Simulation summary

| formula | symmetry | case | theory | remark | result | experiment |
|---|---|---|---|---|---|---|
| ReMoO₆ | P4/mmm | -1% uniaxial strain along [100] | GGA-PBEsol | - | cell length c 7.548 Å; ρ 5.926 g/cm3; ⟨dNN⟩ 1.863 Å; shortest Mo nearest-neighbour distance 1.863 Å; longest Mo bond length in the first coordination shell 1.924 Å; mean transverse normal strain 0.077 % | - |
| VWO₅ | I4mm | - | LDA | - | formation enthalpy -2.41 eV atom⁻¹ | - |
| CdGeO₃ | R3̄c | -2% biaxial strain in the (0001) plane | r²SCAN | - | harmonic average of the effective mass of holes over crystal directions 1.797 m0; E_strain 13.74 meV per atom; ⟨σ∥⟩ (tension positive) -10.60 GPa | - |
| HfZrS4 | P2/m | +6.75% shear strain between [010] and [100] | PBE+D3(BJ) | - | E_strain 3.834 meV per atom; shear stress τ 0.820 GPa | - |
| Ba₂SrTi₃O₉ | Cm | - | rigid-ion Morse (force field) | doubtful; without LO-TO splitting | highest-frequency Γ mode without LO–TO splitting 694 cm^-1 | - |
| rock-salt TaN | - | - | r²SCAN | - | cell volume per atom 10.7 Å^3/atom | TaN (P6/mmm): volume 11.28 Å³/atom (diffraction) |
| Cu₂PbPAs | P4mm | at 2 GPa | GGA-PBE | - | length of lattice vector a 3.744 Å; cell length c 7.374 Å; ρ 7.071 g/cm3; ⟨dNN⟩ 2.516 Å; shortest P nearest-neighbour distance 2.393 Å; longest P bond length in the first coordination shell 2.393 Å | - |
| ZnSnO2 | P4mm | - | GGA-PBE | doubtful | electron effective mass m* 0.32 m0 | - |
| TiTaRuCu | F-43m | at 6 GPa | r²SCAN | without LO-TO splitting | highest-frequency Γ mode without LO–TO splitting 244 cm^-1 | - |
| LaBi3O8 | Cm | +4.5% biaxial strain in the (100) plane | r²SCAN | - | cell volume per atom 15.9 Å^3/atom | - |
| Hg2ZnTe3 | C2 | -1% biaxial strain in the (100) plane | PET-OMat-S (machine-learned potential) | - | cell volume per atom 31.3 Å^3/atom | - |
| HfSiC2 | P63mc | - | GGA-PBEsol | - | theoretical bandgap energy 1.01 eV | - |